Calculated properties

Crystal & Symmetry & Theory & Calculated E_gap [eV] & lab value \\
\hline
orthorhombic KSbTeO6 & Imma & HSE06 & 2.98 & - \\
Ag16HgCd7Si8S32 & Cm & HSEsol & 2.09 & - \\
MgAl2S4 & R-3m & HSE06 & 2.98 & MgAl2S4 (Pnma): optical gap = 4.33 eV (at 13 K, by optical absorption, on a single crystal) \\
orthorhombic Ba3AlSb3 & Cmce & HSE06 with spin-orbit coupling & 0.80 & - \\
Zr3GeO8 & I-42m & r2SCAN & 4.59 & - \\
rhombohedral CaAl2As2 & R-3m & G0W0 with spin-orbit coupling & 1.17 & - \\
tetragonal Cd2SnGeP4 & I-4 & HSE06 & 1.40 & - \\
β-silicon triboride & - & DD-r2SCANH & 2.07 & band gap = 2.0 eV (diffuse reflectance) \\
In2Se5 & C2/m & r2SCAN+rVV10 & 1.15 & - \\
monoclinic BiAsTe3 & P2_1/m & HSE06 & 0.87 & - \\
tetragonal Ga4SnSb2Se & I-4 & HSE06 & 0.50 & - \\
monoclinic Mg2ZnS3 & Cc & HSE06 & 4.14 & - \\
Cs3SrEu4Mo8O32 & F222 & HSE06 & 0.00 & - \\
LiTa3O8 & P2 & HSE06 & 4.75 & - \\
rhombohedral Mg3InGaO6 & R3m & HSE06 & 3.79 & - \\
monoclinic RhAl15Bi8As8 & C2 & r2SCANh & 0.52 & - \\